ZnIn<sub>2</sub>Te<sub>4</sub> (zinc indium telluride) (space group I-4)
functional: GGA-PBE
volume: 35.2 Å³/atom

PdNi<sub>3</sub> (space group Pmmm)
functional: MACE-MPA-0 (machine-learned potential)
volume: 12.1 Å³/atom

alpha-elemental tin (space group Fd-3m)
functional: PET-OMAD-S (machine-learned potential)
volume: 34.8 Å³/atom
lab value: volume = 34.19 Å³/atom (diffraction)

In<sub>3</sub>AlAs<sub>4</sub> (space group Pmm2)
functional: MACE-MPA-0 (machine-learned potential)
volume: 27.9 Å³/atom

Ga<sub>3</sub>AlP<sub>2</sub>As<sub>2</sub> (space group Pm)
functional: PET-OMat-S (machine-learned potential)
volume: 22.2 Å³/atom

β-tin-type indium(III) antimonide
functional: GGA-PBEsol
volume: 26.7 Å³/atom
lab value: InSb (F-43m): volume = 33.85 Å³/atom (diffraction)

CoPd (space group R-3m)
functional: GGA-PBEsol
volume: 12.8 Å³/atom

SnTiO<sub>4</sub> (space group Pmmm)
functional: GGA-PBEsol
volume: 11.3 Å³/atom

Pd<sub>6</sub>Si<sub>2</sub>Ge (space group P-6)
functional: GGA-PBEsol
volume: 14.2 Å³/atom

BaSrF<sub>2</sub>Cl<sub>2</sub> (space group Imma)
functional: GGA-PBE
volume: 22.3 Å³/atom

YScInN<sub>3</sub> (space group Imm2)
functional: PET-OMat-S (machine-learned potential)
volume: 13.1 Å³/atom

Au2BiSn (space group P-6m2)
functional: PET-MAD-S 1.6 (machine-learned potential)
volume: 24.2 Å³/atom

IrCoAl2 (space group P4/mmm)
functional: GGA-PBEsol
volume: 12.4 Å³/atom

Ta<sub>3</sub>NbN<sub>4</sub> (space group C2)
functional: rSCAN
volume: 10.9 Å³/atom

CoSnO<sub>3</sub> (cobalt metastannate) (space group R3c)
functional: rigid-ion Morse (force field)
remark: not the ground state
volume: 11.2 Å³/atom

MgZnO2 (space group Pmc21)
functional: GGA-PBE
volume: 12.3 Å³/atom

TiPdSi2 (space group Pmc21)
functional: GGA-PBEsol
volume: 14.5 Å³/atom

Cs<sub>6</sub>InAs<sub>3</sub> (space group P2<sub>1</sub>/m)
functional: r²SCAN
volume: 40.7 Å³/atom
lab value: volume = 39.83 Å³/atom (diffraction)

InGaP<sub>2</sub> (space group Cm)
functional: GFN1-xTB (tight binding)
volume: 24.0 Å³/atom

Ga3AsP2 (space group Cmc21)
functional: PET-OMAD-S (machine-learned potential)
volume: 20.9 Å³/atom

BiAsF<sub>10</sub> (space group P4/m)
functional: PBE+D3
volume: 15.2 Å³/atom

Al<sub>5</sub>In<sub>3</sub>P<sub>4</sub>As<sub>4</sub> (space group P1)
functional: PET-OMAD-S+D3(BJ) (machine-learned potential)
volume: 22.7 Å³/atom

BiSbSeTe<sub>2</sub> (space group R3m)
functional: MACE-MPA-0+D3(BJ) (machine-learned potential)
volume: 31.0 Å³/atom

PtHgSi2 (space group P-3m1)
functional: SevenNet-l3i5 (machine-learned potential)
volume: 19.7 Å³/atom